Pr2Zn6Ge3 (P-62m): calculated and measured properties

Volume: expt.: 18.90 Å³/atom (diffraction) | calculated: r2SCAN meta-GGA 18.76 Å³/atom; DFT (PBE) 19.25 Å³/atom